Within HSE06@PBE, the (100) surface of AlGaAs2 [P-4m2] (18.3 Å film) is found to have an ionization potential (IP) of 5.48 eV. hexagonal PdCo [#187] was studied in DFT-PBE, where its total magnetic moment per atom equals 1.13 μB per atom. When PdCo (phase not stated) is measured, the saturation moment per atom is 1.16 μB. Within DFT (LDA), the (11-20) surface of hexagonal zinc sulphide (3.8 Å film) is found to have an ionization potential (IP) of 6.56 eV. As measured, ZnS (phase not stated) has an ionisation energy of 7.5 eV (photothreshold). Within DFT-PBE, the (010) surface of monoclinic Cu2PdPt [#12] (8.2 Å film) is found to have a mean nearest-neighbour distance of 2.597 angstrom, a film thickness t from the outermost nuclear positions of 6.829 angstrom and a minimum interatomic distance of 2.555 angstrom. hexagonal AgSc2GeN4 [#187] was studied in DFT-PBEsol, where its a equals 3.592 angstrom and its c-axis lattice parameter equals 9.138 angstrom. Within DFT-PBE, the (100) surface of orthorhombic Al2Ga2InSb5 [#44] (4.5 Å film) is found to have a computed band gap E_g of 1.17 eV. Within DFT (LDA), Al3NPAs [P3m1] is found to have a computed band gap E_g of 0.00 eV. The (11-20) surface of trigonal AlGaN2 [#156] (7.9 Å film) was studied in HSE06@PBE, where its computed band gap E_g equals 3.44 eV. A film, in (110) orientation, of lead selenide (PbSe) (about 13 Å thick) was studied in HSE06@PBE, where its computed minimum direct band gap equals 1.393 eV. Within hybrid DFT (HSE06), a sheet of InGaS2 [P3m1] (2 layers) (remark: doubtful) is found to have an ionization potential (IP) of 6.80 eV. Within DFT-PBEsol, neutral V_O (site 2 of 2) in rhombohedral GaIn3O6 [#146] (40-atom cell) is found to have a mean radial displacement of the defect's first coordination shell (positive outward) of -0.009 angstrom and a maximum atomic displacement in the host lattice of 0.267 angstrom. Within MACE-MPA-0 (machine-learned potential), Ag2In2TeSe3 [Fmm2] is found to have a formation energy per atom of -0.40 eV per atom. Within DFT (LDA), the (10-10) surface of hexagonal tungsten carbide (WC) [#194] (12.6 Å film) is found to have an electronic density of states near the Fermi level (within about 0.2 eV) of 0.329 states/eV per atom. Within DFT-PBEsol, an atomically thin sheet of SnSb2Te4 is found to have an ionization potential (IP) of 4.87 eV. Within DFT-PBE, neutral V_O (4-fold site) in monoclinic YLiO2 (32-atom cell, from the pure elements) is found to have an E_form of 6.46 eV. Within AM05, TiRe2 [P63/mmc] (remark: doubtful: it includes the strain energy of another functional's geometry) is found to have a formation energy per atom of -0.17 eV per atom. Te_As in rock-salt yttrium arsenide [#225] (1 in 16) was studied in DFT-PBEsol, where its electronic density of states near the Fermi level (within about 0.4 eV) equals 0.141 states/eV per atom. Within DFT-PBEsol, the (001) surface of tetragonal Bi4GaIn3 [#121] (4.9 Å film) is found to have a surface energy of 0.31 J m-2. The (010) surface of TiAs2 [Pnnm] (16.4 Å film) was studied in DFT (LDA), where its electronic density of states near the Fermi level (within about 0.2 eV) equals 0.491 states/eV per atom. Within hybrid DFT (HSE06), a film, in (110) orientation, of VHfO4 (about 7 Å thick ({100} on the underlying tetragonal axes), with Se for the outermost O) is found to have a computed band gap E_g of 0.00 eV. Within DFT-PBEsol, triclinic ZnCd2MgTeSe3 [#1] is found to have a computed band gap E_g of 1.03 eV. The (110) surface of orthorhombic ZrGeSi [#22] (6.6 Å film) was studied in DFT-PBEsol, where its electronic density of states near the Fermi level (within about 0.4 eV) equals 0.565 states/eV per atom. Within DFT-PBE, neutral V_Ta in rhombohedral TaHfSi2 [#166] (28-atom cell, from the pure elements) (remark: doubtful: it includes the strain energy of another functional's geometry) is found to have an E_form of 1.77 eV. Li_Ni in orthorhombic NiPtV [#44] (11.1% Li) was studied in DFT-PBE, where its a equals 2.693 angstrom, its b-axis lattice constant equals 3.675 angstrom, its c-axis lattice parameter equals 7.993 angstrom, its average distance from the impurity site to the 12 nearest atoms equals 2.668 angstrom and its volume change per atom equals 0.240 %. Within DFT-PBEsol, orthorhombic Hf2SnO6 [#21] is found to have a crystal density of 4.383 g/cc, a mean nearest-neighbour distance of 1.931 angstrom, an a of 6.080 angstrom, a b-axis lattice constant of 10.63 angstrom, a c-axis lattice parameter of 6.703 angstrom and a mean nearest-neighbour (NN) distance of hafnium for a coordination number of 4 of 1.931 angstrom. Within r²SCAN+rVV10, the (010) surface of monoclinic Hg3Cd2ZnS3Te3 [#8] (13.0 Å film) (remark: doubtful: it includes the strain energy of another functional's geometry) is found to have a surface energy of 0.31 J m-2. The (010) surface of InS [Pnnm] (10.7 Å film) was studied in DFT (r2SCAN), where its workfunction equals 4.41 eV. The (110) surface of B11 CuTi (8.8 Å film) was studied in MACE-MPA-0 (machine-learned potential), where its surface energy equals 1.67 J m-2. The (010) surface of orthorhombic BGaAlP3 [#44] (3.6 Å film) was studied in DFT-PBEsol, where its computed minimum direct band gap equals 1.469 eV. orthorhombic Zn3TeN4 [#31] was studied in PET-OMat-S (machine-learned potential), where its Hill shear modulus equals 70.89 GPa, its aggregate Young's modulus Y (VRH) equals 180.1 GPa, its frequency of the highest optical mode at Γ in the computed cell equals 651.8 cm^-1, its ν_H equals 0.270, its longitudinal acoustic velocity (polycrystalline average) equals 6.094 km/s and its polycrystalline transverse sound velocity equals 3.419 km/s. A neutral Cr vacancy in Cr3Si [Pm-3n] (32-atom cell, Si-rich) was studied in MACE-MPA-0 (machine-learned potential), where its E_form equals 1.62 eV. Within r²SCAN+D3(BJ), C54 TiSi2 [Fddd] is found to have an average volume per atom of 13.7 A^3/atom. As measured, it has a volume of 14.14 Å³/atom (diffraction).